{"compound": "ordered In0.5Ga0.5Bi", "space_group": "#137", "system": "(001) slab, film 19.7 angstroms in thickness", "method": "rSCAN", "E_vac − EF [eV]": 4.62}
{"compound": "MoGe2", "space_group": "#62", "system": "(100) slab, film 12.6 angstroms in thickness", "method": "LDA", "E_vac − EF [eV]": 4.98}
{"compound": "LaIr2Si2", "space_group": "#139", "system": "(100) slab, film 8.3 angstroms in thickness", "method": "PBE", "E_vac − EF [eV]": 4.04}
{"compound": "fcc Cu", "system": "(110) slab, film 7.6 angstroms in thickness", "method": "PBEsol+D3(BJ)", "E_vac − EF [eV]": 4.56, "lab value": "work function 4.48 eV (single crystal, (110) face, photoelectric yield)"}
{"compound": "orthorhombic NiGe", "system": "(001) slab, film 11.7 angstroms in thickness", "method": "LDA", "E_vac − EF [eV]": 4.53}
{"compound": "WGeSi", "space_group": "#107", "system": "(100) slab, film 11.4 angstroms in thickness", "method": "optB86b-vdW", "E_vac − EF [eV]": 5.05}
{"compound": "FeCoNi", "space_group": "#107", "system": "(100) slab, film 3.7 angstroms in thickness", "method": "PBEsol", "E_vac − EF [eV]": 4.43}
{"compound": "AgNiCuAl", "space_group": "#99", "system": "(110) slab, film 4.1 angstroms in thickness", "method": "PBE", "E_vac − EF [eV]": 4.22}